{"compound": "monoclinic Mo2TaW3", "space_group": "Cm, monoclinic", "method": "DFT-PBEsol", "density of states within about 0.2 eV of the Fermi level [states/eV per atom]": 0.415}
{"compound": "trigonal NbS2Se2Sn", "space_group": "P3m1, trigonal", "method": "optB88-vdW", "density of states within about 0.2 eV of the Fermi level [states/eV per atom]": 0.421}
{"compound": "TaNbMo2Ni12", "space_group": "Pmm2", "system": "-1.5% biaxial strain in the (001) plane", "method": "MACE-MPA-0 (machine-learned potential)", "energy relative to the unstrained cell [meV/atom]": 6.607, "mean in-plane stress, positive in tension [GPa]": -5.912}
{"compound": "cubic N2O6Zn", "space_group": "Pa-3, cubic", "method": "DFT-PBEsol", "density [g/cm³]": 3.001, "mean distance to the nearest neighbour [Å]": 1.350, "lattice constant a [Å]": 7.484, "mean distance from the Zn site to its 6 nearest neighbours [Å]": 2.115}
{"compound": "FePtNi2", "space_group": "Pmmm", "system": "+2.4% biaxial strain in the (001) plane", "method": "DFT-PBEsol", "density of states within about 0.2 eV of the Fermi level [states/eV per atom]": 1.150, "mean Fermi velocity [10⁵ m/s]": 2.522, "spin polarisation near the Fermi level [%]": -59.83, "largest spin moment on one atom [μB]": 2.843}
{"compound": "Sb2Te3", "system": "sheet, +2% uniaxial strain in its plane, at right angles to a shortest lattice vector", "method": "DFT (LDA)", "ionization energy [eV]": 5.03}
{"compound": "hexagonal gallium nitride", "space_group": "P-6m2, hexagonal", "method": "rev-vdW-DF2", "elastic constant C33 [GPa]": 30.03, "elastic constant C44 [GPa]": 15.65}
{"compound": "Se", "space_group": "Pmc21", "system": "at 4 GPa", "method": "DFT-PBE", "remark": "doubtful: it includes the strain energy of another functional's geometry", "enthalpy relative to the P3221 structure [meV/atom]": 82.90}
{"compound": "hexagonal C2NbTa", "space_group": "P-6, hexagonal", "system": "-3% (10-10) biaxial strain", "method": "DFT (LDA)", "density of states within about 0.4 eV of the Fermi level [states/eV per atom]": 0.578}
{"compound": "trigonal AsBi5Se3Te3", "space_group": "P3m1, trigonal", "method": "DFT (LDA)", "volume [Å³ per atom]": 29.3}
{"compound": "wurtzite magnesium oxide", "system": "constrained to the ZnO lattice", "method": "PBE0@PBE", "calculated smallest direct gap [eV]": 6.005, "experiment": "unstrained MgO (Fm-3m): band gap = 7.8 eV"}
{"compound": "AlB3N4", "space_group": "R3m", "system": "at 4.5 GPa", "method": "HSE06+D3(BJ)", "calculated band gap [eV]": 4.20}
{"compound": "TiSnS4", "space_group": "I-4", "system": "+3% uniaxial strain along [001], other dimensions held", "method": "DFT (LDA)", "mean distance to the nearest neighbour [Å]": 2.277, "shortest distance from S to its first shell of neighbours [Å]": 2.251, "longest distance from S to its first shell of neighbours [Å]": 2.408}
{"compound": "Bi3Ge2SbTe8", "system": "atomically thin sheet, strained +1.5% along both in-plane axes", "method": "DFT-PBE", "electron affinity [eV]": 4.35}
{"compound": "tungsten disulfide", "system": "atomically thin sheet", "method": "DFT-PBE", "ionization energy [eV]": 5.69}
{"compound": "monoclinic RhRu5", "space_group": "C2/m, monoclinic", "system": "+2.4% (001) biaxial strain", "method": "PET-OMat-S (machine-learned potential)", "volume [Å³ per atom]": 14.4}
{"compound": "tetragonal BiNaO2", "space_group": "P4mm, tetragonal", "method": "DFT-PBEsol", "calculated band gap [eV]": 1.04}
{"compound": "TiMn2", "space_group": "P63/mmc", "system": "+2% biaxial strain in the (0001) plane, other dimensions held", "method": "DFT (LDA)", "density of states within about 0.4 eV of the Fermi level [states/eV per atom]": 1.323, "energy relative to the unstrained cell [meV/atom]": 16.79, "mean in-plane stress, positive in tension [GPa]": 10.53}
{"compound": "hexagonal CsFeO6Te2", "space_group": "P63mc, hexagonal", "method": "DFT-r2SCAN", "magnetic moment [μB per atom]": 0.50}
{"compound": "GeSi9", "space_group": "I-4m2", "method": "DFT (LDA)", "remark": "doubtful: it includes the strain energy of another functional's geometry", "formation energy [eV per atom]": 0.00}
{"compound": "monoclinic AsGa7P6", "space_group": "Cm, monoclinic", "method": "DFT-PBE", "remark": "doubtful", "electron effective mass [electron masses]": 0.30}
{"compound": "cubic AgBi3", "space_group": "Pm-3m, cubic", "method": "DFT-r2SCAN", "density of states within about 0.2 eV of the Fermi level [states/eV per atom]": 0.747}
{"compound": "SmCa", "space_group": "P4/mmm", "method": "PET-OMat-S (machine-learned potential)", "remark": "without LO-TO splitting", "highest zone-center phonon [cm⁻¹]": 150}
{"compound": "elpasolite Cs2LiLaBr6", "space_group": "Fm-3m", "method": "DFT-r2SCAN", "calculated band gap [eV]": 4.66}
{"compound": "monoclinic GeNiPtSi", "space_group": "Pm, monoclinic", "method": "WC", "formation energy [eV per atom]": -0.51}
{"compound": "trigonal HgSe2Zn", "space_group": "P3m1, trigonal", "system": "-0.8% (10-10) biaxial strain", "method": "TPSS", "energy relative to the unstrained cell [meV/atom]": 1.383, "mean in-plane stress, positive in tension [GPa]": -0.603}
{"compound": "trigonal Al4SSe3", "space_group": "P3m1, trigonal", "system": "-1.5% (0001) biaxial strain", "method": "DFT (LDA)", "volume [Å³ per atom]": 22.7}
{"compound": "Cd5SeTe4", "space_group": "R3m", "method": "Stillinger-Weber (force field)", "bulk modulus [GPa]": 45}
{"compound": "BiCrO3", "space_group": "R32", "system": "-3% uniaxial strain along [0001]", "method": "PBE+U", "calculated band gap [eV]": 1.16, "experiment": "unstrained BiCrO3 (C2/c): band gap = 2.7 eV (approximate value)"}
{"compound": "orthorhombic Cu2S4TaTl", "space_group": "Ama2, orthorhombic", "system": "-2.4% (001) biaxial strain", "method": "DFT-PBEsol", "volume [Å³ per atom]": 21.5, "experiment": "unstrained Cu2S4TaTl (Ama2): volume = 23.07 Å³/atom (diffraction)"}
{"compound": "tetragonal tantalum dioxyfluoride", "space_group": "P42/mmc, tetragonal", "system": "+1.5% (001) biaxial strain", "method": "DFT-PBE", "strain normal to the (001) plane [%]": -0.161}
{"compound": "cubic HfPtSi", "space_group": "F-43m, cubic", "system": "-1% (110) biaxial strain", "method": "DFT-PBE", "volume [Å³ per atom]": 18.7, "experiment": "unstrained HfPtSi (Pnma): volume = 15.91 Å³/atom (diffraction)"}